First-principles data

Q: What does GGA-PBEsol give for BAl2InSb2As2 (P2, no. 3)?
A: The volume is 24.3 Å3/atom.

Q: What does HSE give for a neutral Ni monovacancy (site 1 of 2) in Y4RuNi3 (P4/mmm, no. 123) (32-atom supercell, referenced to the pure elements) (remark: doubtful: it includes the strain energy of another functional's geometry)?
A: The E_form is 0.93 eV.

Task: estimate the GGA-PBEsol result for In2Ga3As2Sb3 (Imm2, no. 44) (remark: without LO-TO splitting).
Answer: ω_max(Γ) 228 cm^-1

Q: What does GGA-PBEsol give for a (10-10)-oriented slab of Nb2RuAl3 (thickness: approx. 13 Å, indexing: ordered cell)?
A: The E_vac − E_F is 4.10 eV.

Q: What does Hartree-Fock give for BaSrMgS2I2 (I4mm, no. 107)?
A: The volume is 34.5 Å3/atom.

Task: estimate the HISS result for a neutral Se monovacancy in Cu2CdSnS3Se (Cm, no. 8) (periodic cell with 32 atoms).
Answer: calculated largest gap near E_F 1.646 eV and calculated E_LUMO − E_HOMO 1.646 eV

Q: What does HSE give for KYGeS4 (P21)?
A: The lattice constant a is 6.520 Å, the b lattice parameter is 6.690 Å and the cell length c is 8.716 Å.
In experiments on KYGeS4 (P21), a = 6.428, b = 6.641, c = 8.612 Å (single crystal, 293 K, single-crystal X-ray diffraction, on the paper's own axes).

Task: estimate the BLYP result for TiCoAl (I4mm, no. 107).
Answer: DOS near E_F (about ±0.4 eV) 0.949 states/eV per atom

Q: What does HSEsol give for a (001)-oriented Ta2Nb9 surface (C2/m, no. 12) (18.6 Å slab)?
A: The E_vac − E_F is 3.91 eV.

Q: What does GGA-PBEsol give for BaSrSnO4 (Cmcm, no. 63)?
A: The mixing enthalpy with respect to I4/mmm Ba2SnO4 and I4/mmm Sr2SnO4 is 10.97 meV per atom.

Q: What does HSE give for a (100)-oriented TaSn2 surface (Fddd, no. 70) (7.0 Å slab) (remark: doubtful: it includes the strain energy of another functional's geometry)?
A: The surface energy γ is 1.52 J m⁻².

Q: What does HSE give for Cs2CeCl6 (Fm-3m)?
A: The calculated band gap is 3.51 eV.

Task: estimate the r²SCAN result for RuCo3Ni3 (R3m).
Answer: total magnetic moment per atom 1.21 μ_B/atom

Q: What does GGA-PBEsol give for Ce substituting for Ca in orthorhombic CaTiO3 (Pnma) (1 in 8)?
A: The lattice constant a is 5.452 Å, the b lattice parameter is 7.621 Å, the cell length c is 5.350 Å, the average distance from the dopant site to its 8 nearest neighbors is 2.470 Å and the atomic volume change ΔΩ/Ω_0 is 0.928 %.

Task: estimate the r²SCAN result for the (110) surface of PdCuAl2 (Fm-3m) (6.4 Å film).
Answer: average nearest-neighbour interatomic distance 2.577 Å, distance between the top and bottom atomic planes of the slab 4.319 Å and min. internuclear distance 2.548 Å

Q: What does HSE give for a (010)-oriented MgBeSe2 surface (Cm, no. 8) (3.8 Å slab)?
A: The calculated band gap is 4.28 eV.